Within r2SCAN, LaCoN2 [I-42d] is found to have a density of 7.09 g/cm³, an energy above competing phases of 222 meV/atom, a cohesive energy of 5.14 eV/atom and a states at Fermi level of 0.37 per eV per atom. Within G₀W₀@PBEsol, D03 Fe$_{3}$Co [Fm$\bar{3}$m] is found to have a lifetime of electrons at 2 eV by G0W0 from PBEsol of 4.2 fs, an inelastic mean free path of electrons at 2 eV by G0W0 from PBEsol of 1.1 nm, an inelastic mean free path of electrons at 5 eV by G0W0 from PBEsol of 1.1 nm, a lifetime of holes at 2 eV by G0W0 from PBEsol of 4.3 fs, an inelastic mean free path of holes at 2 eV by G0W0 from PBEsol of 0.9 nm and a ratio of majority to minority electrons' paths at 2 eV by G0W0 from PBEsol of 22.8. Within r2SCAN, tetragonal MnIr$_{8}$ [I4/mmm] is found to have a net magnetic moment of 0.1 μB/atom. Within Meep, on r2SCAN with the gap of HSE06, cubic Na$_{12}$Li$_{4}$Al$_{4}$GeTe$_{12}$ [I23] is found to have a wire-grid extinction ratio at 248 nm of 49.0 dB and a wire-grid transmittance at 248 nm of 42 %. The (01$\bar{1}$2) face of rhombohedral TlCu$_{3}$In$_{6}$GeTe$_{13}$ [R3] was studied in r2SCAN+rVV10 (remark: may be polar), where its surface energy equals 0.4 J/m2. monoclinic SrFeP$_{2}$O$_{7}$ [P2$_{1}$/c] was studied in r2SCAN+U, where its formation energy equals -2.7 eV/atom. trigonal ScSnSe$_{3}$ [P$\bar{3}$1m] was studied in r2SCAN+rVV10, without spin-orbit coupling, over all directions, where its mean electron effective mass equals 0.79 m_e. Within r2SCAN+U, with HSE06's ε∞, monoclinic CuTa$_{2}$O$_{6}$ [P2$_{1}$/c] is found to have a highest vibration at Γ, with the longitudinal shift of 910 cm⁻¹ and a static birefringence of 0.46. Within r2SCAN, BaSrScGaO5 [C2, No. 5] is found to have a density of 5.25 g/cm³, an energy above competing phases of 10 meV/atom and a cohesive energy of 5.82 eV/atom. Within a learned potential, on a structure that the potential relaxed and DFT didn't, cubic Sc$_{2}$O [Pn$\bar{3}$m] is found to have a volume by a learned potential, on a structure that it relaxed and DFT didn't of 18.45 Å³ per atom, a formation energy by a learned potential, on a structure that it relaxed and DFT didn't of -1.975 eV per atom and an energy above rivals by a learned potential, on a structure that it relaxed and DFT didn't of 231 meV per atom. monoclinic Ca$_{2}$Cu$_{2}$OI$_{5}$ [C2/m] was studied in r2SCAN+rVV10, where its bulk modulus equals 20 GPa. tetragonal NaZn$_{2}$InTe$_{4}$ [I$\bar{4}$2m] was studied in r2SCAN with spin-orbit coupling, where its linear coefficient of the conduction edge's spin splitting in r2SCAN equals 0.02 eV Å, its share of Rashba's pattern in the conduction edge's spins in r2SCAN equals 0.00 % and its valley splitting of the valence edge in r2SCAN equals 0.000 meV. PbIn2S4 [Pnma] was studied in r2SCAN+rVV10, where its volume equals 22 Å³/atom. Measurements on it find a volume of 22.13 Å³/atom (diffraction). Within r2SCAN, the (010) surface of Sc4Sb3Se [Cmmm] is found to have a surface energy of 0.6 J/m2. Zr6TeS17 [Pm] was studied in r2SCAN+rVV10, where its volume equals 22 Å³/atom. Within r2SCAN, BeAl2GeAs4 [I-42m] is found to have a density of 4.22 g/cm³, an energy above competing phases of 25 meV/atom and a cohesive energy of 3.70 eV/atom. Within r2SCAN+rVV10, beta-Ga2O3 [C2/m] is found to have a net magnetic moment of 0.0 μB/atom. Within r2SCAN, tetragonal KSr$_{3}$Ti$_{2}$Ta$_{2}$O$_{12}$ [P$\bar{4}$m2] is found to have a density of 6.34 g/cm³, an energy above competing phases of -1 meV/atom, a cohesive energy of 6.56 eV/atom and a states at Fermi level of 0.20 per eV per atom. Within r2SCAN, orthorhombic Cu$_{2}$SiTe$_{2}$Se [Cmc2$_{1}$] is found to have a density of 5.61 g/cm³, an energy above competing phases of 65 meV/atom and a cohesive energy of 3.41 eV/atom. β-KSiH$_{3}$ was studied in r2SCAN, where its density equals 1.46 g/cm³, its energy above competing phases equals 40 meV/atom and its cohesive energy equals 2.69 eV/atom. Within HSE06, Pb2NiTeO6 [C2/m] is found to have a formation energy of -1.1 eV/atom. Within r2SCAN, LaNiO3 [R-3c] is found to have a bulk modulus of 187 GPa. In experiments on it, the bulk modulus is 188 GPa (powder, room-temperature measurement). monoclinic Zn$_{2}$Ga$_{2}$O$_{5}$ [Cm] (temperature: 300) was studied in r2SCAN, where its lattice thermal conductivity in its best direction at 300 K by the Boltzmann equation in r2SCAN equals 20.02 W/(m K), its mean lattice thermal conductivity with one isotope of each element at 300 K by the Boltzmann equation in r2SCAN equals 13.40 W/(m K), its share of the heat-carrying phonons' scattering that is by four-phonon collisions at 300 K by the Boltzmann equation in r2SCAN equals 11.0 %, its free path beyond which half of the heat is carried at 300 K by the Boltzmann equation in r2SCAN equals 69.0 nm, its lattice thermal conductivity along a at 300 K by the Boltzmann equation in r2SCAN equals 10.21 W/(m K) and its lattice thermal conductivity along b at 300 K by the Boltzmann equation in r2SCAN equals 20.02 W/(m K). Within r2SCAN, cubic Nd$_{2}$Hf$_{2}$O$_{7}$ [Fd$\bar{3}$m] is found to have a density of 8.30 g/cm³ and an energy above competing phases of -67 meV/atom. Experiment gives it a density of 8.38 g/cm³.